1. CaTi2O4-type magnesium chromite: rVV10 Cr spin moment 2.25 Bohr magnetons [experiment: MgCr2O4 (I41/amd): ordered moment = 2.08 μB (for Cr, neutron diffraction)]